Computed values

GGA-PBE predicts that chromium ditelluride [Fd-3m] has a magnetic moment of 0.87 μB/atom. When CrTe2 (P-3m1) is measured, the saturation moment per atom is 0.5667 μB.

r2SCAN+rVV10 with independent particles and HSE06's gap, at long wavelengths predicts that BiGaO3 [Cm] (gap: HSE06, wavelength: 589, thickness: 500) has a zero-frequency IPA refractive index n(0) of 2.24 and an IPA birefringence Δn(0) in the static limit of 0.133.

the Bethe-Salpeter equation (on r2SCAN's bands) gives Li2WO4-IV [C2/c] a S_1 exciton binding energy (BSE) of 1.614 eV, a first bright exciton energy above S_1 of 0.000 meV, a splitting between the lowest singlet and the first non-dark singlet of 0.000 meV, a total oscillator strength of the lowest bright exciton of 0.47 per nm³, an oscillator strength of the first bright exciton along its strongest polarization direction of 1.4 per nm³ and an energy of the lowest singlet exciton relative to the lowest triplet of 328.2 meV.

r2SCAN+rVV10 predicts that Cs2PSe5 [P-1] has a mass density of 4.15 g cm⁻³, a decomposition energy ΔE_d (compound minus competing phases) of 2 meV atom⁻¹ and a cohesive energy per atom of 3.11 eV atom⁻¹.

GGA-PBE gives Rh2Ga intermetallic [Pnma] an enthalpy of formation of -0.44 eV atom⁻¹.

r²SCAN predicts that mercury uranium oxide (HgUO4) [Cmmm] has a shear modulus of elasticity of 26 GPa and a tensile modulus of 71 GPa.

r²SCAN predicts that LaPd2Ga3 [P6/mmm] has a mean atomic volume of 18.3 Å³/atom. Measurements on it find a volume of 18.29 Å³/atom (diffraction).

r²SCAN predicts that europium zirconium niobium oxide (Eu2ZrNb2O10) [C2/c] has a mass density of 6.56 g cm⁻³, a decomposition energy ΔE_d (compound minus competing phases) of 18 meV atom⁻¹ and a cohesive energy per atom of 6.68 eV atom⁻¹.